Computed values

| Formula | Symmetry | Case | Theory | Remark | Result | measured |
|---|---|---|---|---|---|---|
| HfTiCoIn | P4mm | - | SOGGA | - | DOS within ~0.2 eV of E_F 1.232 states/eV per atom; average v_F 1.932 10⁵ m/s; DOS spin polarization near E_F -7.61 %; highest spin magnetic moment among all atomic sites 0.494 μB | - |
| monoclinic InCrO2 | C2/m | (010) biaxial strain, ε = +1.5% | r2SCAN meta-GGA | - | a-axis lattice constant 5.227 Å; lattice parameter b 2.979 Å; lattice constant c 6.857 Å; density ρ 6.386 g/cc; average nearest-neighbor distance 2.079 Å; d_min(In–first shell) 2.292 Å | - |
| cubic TiS2 | Fd-3m | +2.25% shear strain between [001] and [110] | r2SCAN meta-GGA | - | average nearest-neighbor distance 2.425 Å; d_min(Ti–first shell) 2.421 Å; longest Ti–neighbour distance in the first coordination sphere 2.435 Å | - |
| SnO2 | Fd-3m | -3.6% uniaxial strain along [110] | HSE06+BSE | - | real part of the complex refractive index at 589 nm with excitonic effects 1.921 | unstrained SnO2 (tetragonal, P42/mnm): refractive index = 1.997 (293 K) |
| hexagonal Na2PbSnO4 | P-6m2 | - | MACE-MPA-0 (machine-learned potential) | without LO-TO splitting | highest-frequency Γ mode without LO–TO splitting 565 cm^-1 | - |
| tetragonal TaRhAu | I4mm | (001) biaxial strain, ε = -3.6% | DFT (PBEsol) | - | V/N 15.5 A^3/atom | - |
| CsCl-type CsBr | Pm-3m | - | evGW@r2SCAN | - | calculated VBM–CBM gap 7.83 eV | band gap = 7.3 eV (CsCl type, mostly low-temperature values) |
| orthorhombic Sb2SeO6 | Ccce | - | DFT (PBEsol) | - | absorption edge at α = 10 μm⁻¹ 2.591 eV; optical reflectance for 589 nm light 24.94 %; RI at 589 nm 2.995; optical constant k at λ = 589 nm 0.013; RI at 193 nm 1.873; optical constant k at λ = 193 nm 1.851 | - |
| monoclinic In2AlPAs2 | Pm | uniaxial strain ε = -1% along [001] | r2SCAN meta-GGA | - | longest Al–neighbour distance in the first coordination sphere 2.554 Å; mean ε_trans 0.227 % | - |
| Bi3InS2Te4 | R3m | - | r2SCAN meta-GGA | - | average electron effective mass 0.23 m_0 | - |
| triclinic Mg2SiGeP2As2 | P1 | 58% unlike-species pairs, P1 ordering | DFT (PBEsol) | - | V/N 22.6 A^3/atom | - |
| Na3Cl2Br | P-3m1 | - | TPSS | - | average electron effective mass 0.37 m_0 | - |
| triclinic C9H11NO3 | P1 | - | DFT-LDA | doubtful | hole conductivity effective mass (directional harmonic mean) 6.020 m_0 | - |
| LaNiAl | P-62m | - | r2SCAN meta-GGA | - | formation energy -0.51 eV per atom | - |
| NbCrP | P-62m | - | DFT-LDA | - | magnetization M 0.00 μ_B/atom | - |
| A15 V3Ge | Pm-3n | uniaxial strain ε = +1% along [110] | HSE06 hybrid DFT | doubtful: the cells may differ in a second way, such as a distortion that only some of them made, so their differences needn't come from the stated change | V/N 13.1 A^3/atom | unstrained V3Ge (Pm-3n): volume = 13.65 Å³/atom (diffraction) |